First-principles data

1. Br2 F2 K1 Sc1 [P4/mmm], temperature: 300: Boltzmann equation in PET-MAD, on a structure that the potential relaxed and DFT didn't proportion of lattice thermal conductivity due to interband phonon tunnelling at 300 K (Boltzmann transport, machine-learned interatomic potential) 7 %, 4ph share of the total scattering rate of heat-carrying phonons at 300 K (phonon BTE with an ML potential) 16 %, mean free path above which phonons carry half of the heat at 300 K (Boltzmann transport, machine-learned potential) 4.8 nm
2. Al1 Cl1 Se1 [P2_1/c]: r2SCAN+rVV10 formation energy per atom -1.37 eV atom⁻¹
3. Al1 Hg1 In1 S4 [I-4]: an optimally tuned hybrid (PBE-based) short-range HFX fraction α_SR (tuned) 30.4 %, ⟨r²⟩ − ⟨r⟩² of the Wannier function used for tuning 1.95 Å²
4. famatinite (Cu3SbS4): DFT (r2SCAN) V/N 19.4 Å³/atom; vs observed: volume = 19.55 Å³/atom (diffraction)
5. As1 Bi1 O6 W1 [Pc]: DFT (r2SCAN) volumetric mass density 7.57 g cm⁻³, cohesive energy per atom 5.13 eV atom⁻¹
6. CdSiP2 [Pna21]: DFT (r2SCAN) V/N 21.3 Å³/atom
7. Sb1 Te4 Th5 [I4/m], compare: mixture: RPBE against the same mixture RPBE energy relative to the mixture of competing phases 49 meV atom⁻¹
8. Pt1 Se1 Te1 [P3m1]: r2SCAN+D4 volumetric mass density 9.75 g cm⁻³, ΔE vs. competing phases 16 meV atom⁻¹, DOS(E_F) 0.29 per eV per atom
9. ordered Ga0.5Al0.5Cl2 [I4_1/a], compare: mixture: DFT (PBE) V_atom (PBE) 29.06 Å³/atom, PBE formation energy -1.319 eV atom⁻¹
10. CaCl2 [Pbcn]: Boltzmann equation in r2SCAN+rVV10 average κ_lat (r2SCAN+vdW, 300 K) 1.94 W/(m·K), κ_lat along the lowest-conductivity axis (T = 300 K, BTE, r²SCAN) 1.74 W/(m·K), relative coherence contribution to the lattice thermal conductivity at 300 K (BTE, r2SCAN) 17 %, mean phonon Γ/ω at 300 K (r2SCAN BTE) 3.3 %, r2SCAN Boltzmann-transport lattice thermal conductivity anisotropy (highest/lowest direction) at 300 K 1.22; vs observed: CaCl2 (Pnnm): thermal conductivity = 0.04 W/(cm K)
11. B2 Be2 Ta1 [I4/mmm], compare: mixture: RPBE volume V from the Hammer–Hansen–Nørskov functional (RPBE) 8.81 Å³/atom, E_form (GGA-RPBE) -0.396 eV atom⁻¹
12. Fe1 Si3 Th2 [P6/mmm]: DFT (r2SCAN) V/N 20.1 Å³/atom
13. Cd1 Cs1 Sb1 [P6_3/mmc]: hybrid DFT (HSE06) calculated band gap E_g 0.75 eV
14. Ga1 In1 Se3 [Cc]: DFT (r2SCAN) volumetric mass density 5.03 g cm⁻³, ΔE vs. competing phases 14 meV atom⁻¹, cohesive energy per atom 3.26 eV atom⁻¹
15. Li17 Si6 Sr6 [Fm-3m]: DFT (r2SCAN) (remark: the magnetic order is undecided) max. atomic moment 0.08 Bohr magnetons, μ_0M 0.01 T, absolute DOS spin polarization at E_F 0.0 %
16. Hf2 S1 Tl1 [P-6m2]: PBEsol with the coupling to phonons linear specific heat coefficient 6.27 mJ/(mol K²)
17. MgCl2·2H2O [C2/m]: the Bethe-Salpeter equation for an X-ray absorption spectrum (on r2SCAN's bands) X-ray absorption cross section at the first maximum of the oxygen K edge from the Bethe–Salpeter equation 0.976 Mb
18. spinel MgSc2Se4 [Fd-3m]: DD-r2SCANH with spin-orbit coupling lowest direct band-to-band transition energy minus band gap in DD-r2SCANH 0.00 eV
19. Cs2AgSbBr6 double perovskite [Fm-3m]: r2SCAN+rVV10 highest hole effective mass in any crystal direction 0.36 m₀, splitting between the top two valence bands at the VBM 1.18 eV, closest approach in energy of the next band to the lowest conduction band in the vicinity of the CBM 2.17 eV, minimum energy spacing between the highest and second-highest valence bands near the band edge 1.08 eV
20. Sb2 Zn1 [P4_32_12]: r2SCAN+rVV10 electric field gradient V_zz at the Sb site -28.13 10²¹ V/m², EFG asymmetry parameter η at Sb 0.77, position of the highest-frequency Sb-121 NQR line 101.42 MHz
21. NaPdPCl6 [P1]: evGW0 from r2SCAN minimum direct band gap (evGW0) 4.77 eV
22. P1 Ru1 Sc1 [P-62m]: DFT (r2SCAN) volumetric mass density 6.58 g cm⁻³, ΔE vs. competing phases -163 meV atom⁻¹, cohesive energy per atom 5.86 eV atom⁻¹, DOS(E_F) 0.30 per eV per atom
23. Al2 Be1 S4 [I-42m]: DFT (r2SCAN) volumetric mass density 2.36 g cm⁻³, ΔE vs. competing phases -12 meV atom⁻¹, cohesive energy per atom 4.51 eV atom⁻¹
24. SbS3F5 [C2]: r2SCAN+D4 formation energy per atom -1.56 eV atom⁻¹